DFT results

We ran r2SCAN on ordered Zr$_{0.5}$Ti$_{0.5}$N (No. 123) and found that its lowest zone-center optical phonon frequency (negative if imaginary) is 225.0 cm-1.

When GeSi3 (P3m1) (+3% biaxial strain in the (0001) plane, other dimensions held) is calculated with Tersoff (force field), the lowest zone-center optical phonon frequency (negative if imaginary) is 139.7 cm-1.

When PbZrO$_{3}$ (lead zirconium oxide) (No. 221) (at a pressure of 5 GPa) is calculated with BLYP, the atomic volume is 14.6 Å³/atom. In the lab, PbZrO3 (Pbam) at ambient pressure shows a volume of 14.25 Å³/atom (300 K, diffraction).

We ran bond-order (force field) on zinc-blende CdTe (F-43m) (+1.2% uniaxial strain along [111]) and found that its atomic volume is 34.3 Å³/atom. When unstrained CdTe (F-43m) is measured, the volume is 34.01 Å³/atom (diffraction).

When Ta$_{3}$VS$_{10}$ (No. 6) is calculated with PET-MAD-S 1.6 (machine-learned potential) (remark: without LO-TO splitting), the highest optical phonon frequency at Γ is 462 cm-1.

We ran PBE+D3(BJ) on stage-2 lithiated graphite (LiC$_{12}$) (+1.2% [1$\bar{1}$00] uniaxial strain) and found that its atomic volume is 8.7 Å³/atom.

We ran PBEsol on Sr2SnO4 (I4/mmm) (on the lattice of Sr2TiO4) (remark: without LO-TO splitting) and found that its highest optical phonon frequency at Γ is 902 cm-1.

When TiSnS$_{4}$ (No. 74) is calculated with LDA, the atomic volume is 20.7 Å³/atom.

When Nb$_{2}$S$_{5}$ (No. 65) is calculated with PBEsol, the density of states at the Fermi level is 0.635 states/eV per atom.

We ran PBEsol on Ag3Cd (P63/mmc) (+1% uniaxial strain along [11-20]) and found that its average transverse strain is -0.363 %.

When ZrSiC2 (P3m1) (-2% biaxial strain in the (0001) plane) is calculated with PBEsol, the lowest zone-center optical phonon frequency (negative if imaginary) is -42.91 cm-1.

We ran SCAN on chalcopyrite LiInSe2 (I-42d) (remark: doubtful: it includes the strain energy of another functional's geometry) and found that its ΔH$_{f}$ is -1.01 eV per atom.